First-principles data

crystal; space group; case; functional; remark; volume [Å³ per atom]; observed
Al3ScN4; P3m1; -; vdW-DF2; -; 11.9; -
CoFe2Mn; R-3m; -; MACE-MPA-0 (machine-learned potential); -; 11.2; -
VMoF6; R-3; +2.25% uniaxial strain along [11-20]; HISS; -; 14.5; -
beta-Sn; I4_1/amd; +1.5% uniaxial deformation along [100]; SevenNet-l3i5 (machine-learned potential); -; 28.5; unstrained Sn (I41/amd): volume = 27.06 Å³/atom (298 K, diffraction)
AlTaC2; P4/mmm; -; DFT-LDA; -; 10.2; -
PdNi3; I4/mmm; -; vdW-DF-C09; -; 11.6; -
ZnCdTe2; Pmn21; -; GGA-PBEsol; -; 30.7; -
Au3Sn4; C2/m; -; HSE; -; 24.0; -
AlSb; -; biaxial ε_∥ = -0.75%, (110) plane; GGA-PBEsol; -; 29.0; unstrained AlSb (F-43m): volume = 28.86 Å³/atom (diffraction)
CdHgZn2O4; R3m; -; r²SCAN; -; 14.1; -
InScSe2; P6_3/mmc; biaxial ε_∥ = -2%, (0001) plane; r²SCAN; -; 24.7; -
Mo4Si2CN; P-3m1; -; PET-OMat-S (machine-learned potential); -; 12.6; -
ZrTiSe4; P-1; -; r²SCAN; -; 22.9; ZrTiSe4 (P2/m): volume = 23.13 Å³/atom (diffraction)
Co2B; I4/mcm; biaxial ε_∥ = +0.8%, (001) plane; HSE; -; 8.7; unstrained Co2B (I4/mcm): volume = 8.85 Å³/atom (diffraction)
NiCo2Ru2; P2/m; -; r²SCAN; doubtful; 12.1; -
InAgPdBa; R3m; -; r2SCAN-L; -; 27.7; -